Computed values

## monoclinic SrFeN<sub>2</sub> (001) surface [P2<sub>1</sub>/c], 12.3 Å slab
LDA results
calculated band gap: 0.00 eV

## monoclinic InBr<sub>3</sub> [C2/m]
HSE06+D3 results
calculated band gap: 3.84 eV

## CeN [Fm-3m], (110) surface, 7.1 Å film
PBEsol results
calculated band gap: 0.00 eV
observed: bulk CeN (Fm-3m): band gap 0 eV (a metal, no gap)

## YCo2Ge2 [I4/mmm], (100) surface, 5.8 Å film
HSE06 results
calculated band gap: 0.00 eV

## CdSn3Se4 [P4/mmm], (110) surface, 5.9 Å film
r2SCAN results
calculated band gap: 0.77 eV

## wolframite NiWO<sub>4</sub> (010) surface, 11.2 Å slab
PBEsol+DMFT results
remark: not the ground state
calculated band gap: 3.36 eV
observed: bulk NiWO4 (wolframite, P2/c): band gap 2.97 eV

## orthorhombic SrLaCuS<sub>3</sub> [Cmcm]
PBEsol results
calculated band gap: 1.33 eV
observed: SrLaCuS3 (alloy, Pnma): band gap 1.86 eV (diffuse reflectance)

## TiNi6Ge6 [P6/mmm], (10-11) surface, 11.3 Å film
PBEsol results
calculated band gap: 0.00 eV

## monoclinic Rb<sub>2</sub>Cd<sub>2</sub>SSe<sub>2</sub> (110) surface [C2/m], 8.1 Å slab
AM05 results
calculated band gap: 2.08 eV

## tetragonal Be<sub>2</sub>Pr<sub>2</sub>GeO<sub>7</sub> [P-42<sub>1</sub>m]
HSE06 results
remark: not the ground state
calculated band gap: 4.35 eV

## monoclinic GaBNP [C2/m], 2D sheet, 5 monolayers
r²SCAN+D3(BJ)-ATM results
calculated band gap: 1.57 eV

## monoclinic GaAl<sub>2</sub>AsSb<sub>2</sub> (010) surface [Cm], 6.4 Å slab
HSE06 results
calculated band gap: 0.62 eV